crystal, space group, functional, volume [Å³ per atom], lab value
rock salt calcium telluride, Fm-3m, r2SCAN, 33, volume 31.93 Å³/atom (diffraction)
Zn2GeO4, R-3, HSE06+D3, 13, volume 13.41 Å³/atom (diffraction)
CaAl2Si2O7(OH)2·H2O, Cmcm, BLYP, 9, "volume 8.88 Å³/atom (295 K, diffraction)"
β-magnesium molybdate, -, r²SCANh, 13, "volume 13.23 Å³/atom (293 K, diffraction)"
eta-Sn4Au, Ccce, PBEsol, 25, Sn4Au (Aea2): volume 24.84 Å³/atom (diffraction)
Tl2TeBr6, P4/mnc, PBEsol, 32, volume 33.10 Å³/atom (diffraction)
malayaite (SnCaSiO5), -, PBE0, 12, volume 12.17 Å³/atom (diffraction)
CuDyGe, P6_3mc, PBEsol, 18, -
δ3-molybdenum mononitride, -, B3LYP, 10, volume 10.01 Å³/atom (diffraction)
TaCl4 (tantalum tetrachloride), C2/m, vdW-DF-cx, 25, volume 24.57 Å³/atom (diffraction)
LiGdF4 (lithium gadolinium fluoride), I4_1/a, AM05, 13, -
alpha-nickel(II) sulfide, -, rev-vdW-DF2, 13, "volume 13.71 Å³/atom (300 K, diffraction)"